Simulation summary

At the PBEsol level, GaAl3O6 (Cm, No. 8) (sheared by +1.2% between the [100] and [010] axes) shows a mean nearest-neighbour distance of 1.818 Å, a d_min(Al–first shell) of 1.777 Å and a d_max from Al to its first coordination shell of 2.023 Å.
According to PBEsol, TaWSi4 (Cmmm, No. 65) has an atomic volume of 14 Å³ per atom.
At the PBE level, Pt2AgZn (P4/mmm, No. 123) shows a θ_D^el of 245.0 K.
At the rigid-ion Morse (force field) level, SnSiO4 (Cmmm, No. 65) (+2% biaxial (001) strain at constant perpendicular cell length) shows an energy relative to the unstrained structure of 14.55 meV/atom and a mean in-plane normal stress in the tension-positive convention of 10.98 GPa.
According to PBEsol, PtCuTi (F-43m, No. 216) has a density ρ of 10.69 g/cc, a mean nearest-neighbour distance of 2.492 Å, a length of lattice vector a of 5.754 Å and an average nearest-neighbor distance at the 4-coordinate Ti site of 2.492 Å.
At the SevenNet-l3i5 (machine-learned potential) level, IrCo3GeSi3 (R3) (at 2.5 GPa) (remark: without LO-TO splitting) shows a highest optical phonon frequency at Γ of 403 1/cm.
According to HSE06@PBE, SnGeSe2 (Pmc2_1, No. 26) (uniaxially strained by +2% along [100], zero transverse strain) has a theoretical smallest direct gap of 1.148 eV.
According to PBE, Y3MnRh5 (R-3, No. 148) has an atomic volume of 18 Å³ per atom.
At the optB88-vdW level, Fe3NiP4 (Pm, No. 6) shows an atomic volume of 12 Å³ per atom.
At the PBE level, LiTl2Bi3Se6 (C2/m) (+1.5% biaxial strain in the (010) plane) shows an atomic volume of 29 Å³ per atom.
According to PBEsol, Zn6SeS2Te3 (P31m) (+1.6% biaxial strain in the (0001) plane) has an energy relative to the unstrained structure of 4.357 meV/atom and a mean in-plane normal stress in the tension-positive convention of 1.779 GPa.
At the GW (G₀W₀@PBE) level, O2-type LiCoO2 shows a theoretical bandgap energy of 2.1 eV.
According to PBEsol, Ta2O5 (Pmmn) has an atomic volume of 14 Å³ per atom. Measurements on Ta2O5 (Pmmm) find a volume of 12.73 Å³/atom (diffraction).
According to LDA, Zr2Se3S (Cm) (+1% biaxial strain in the (100) plane) has an energy relative to the unstrained structure of 2.148 meV/atom and a mean in-plane normal stress in the tension-positive convention of 1.468 GPa.
At the PBE level, M'-type YTaO4 shows a theoretical smallest direct gap of 4.384 eV. As measured, YTaO4 (C2/c) has a band gap of 5.0 eV (transmittance).
At the LDA level, K3SbS4 (Cmc2_1, No. 36) (biaxially strained by +1% in the (001) plane) shows a theoretical smallest direct gap of 1.926 eV.